## cubic BaZrO3 [Pm-3m], Sc substituting for Zr, 1 in 8
HSE06 hybrid DFT results
remark: doubtful: the k-mesh, or the interpolation on it, may be too coarse
calculated widest gap near the Fermi level: 4.588 eV
net spin moment of the cell: 1 μB
largest spin moment on one atom: 0.070 μB
experiment: undoped BaZrO3 (cubic perovskite, Pm-3m): band gap = 5.3 eV

## InAlN₂ [P3m1], (11-20) facet, 5.0 Å slab
GGA-PBEsol results
electron affinity: 4.46 eV

## Sn₂Ge₂Se₂STe [Pm]
rev-vdW-DF2 results
mean distance from Se to its 3 nearest neighbours: 2.686 Å
mean distance from S to its 3 nearest neighbours: 2.607 Å

## face-centered cubic Rh
GGA-PBE results
bulk modulus: 263 GPa
experiment: bulk modulus = 270.4 GPa (300 K)

## Ge₂Si [I-4m2], (100) facet, film thickness: 6.0 Å, termination: H
vdW-DF2 results
ionization potential: 5.01 eV

## LiBiCl₄ [C2/m]
PBE+D3 results
calculated band gap: 2.84 eV

## YInScAlO₆ [R3]
GGA-PBE results
mean electron effective mass: 0.46 electron masses

## MgTe [P6₄22], (10-10) facet, 10.3 Å slab
GGA-PBE results
ionization potential: 5.60 eV

## B₃Al₂As₅ [C2], (100) facet, 12.4 Å slab
HSE06@PBE results
ionization potential: 4.90 eV

## rhombohedral Bi₂Se₃, ultrathin sheet, 2-layer-thick film
DFT-LDA results
calculated band gap: 0.49 eV
experiment: Bi2Se3 (tetradymite-type layered, R-3m): optical gap = 0.58 eV (few layers, film, 4 layers, optical absorption)

## rock-salt YSb [Fm-3m], neutral Sb vacancy, 32-atom cell
GGA-PBEsol results
density of states within about 0.4 eV of the Fermi level: 0.269 states/eV per atom

## half-Heusler NbRuSb [F-43m], (110) facet, 6.6 Å slab
GGA-PBE results
work function: 4.18 eV